Cs2Ti2S9 (R3): theory against experiment

Volume
- expt.: 26.77 Å³/atom (153 K, diffraction)
- calculated, r²SCAN+rVV10: 26.86 Å³/atom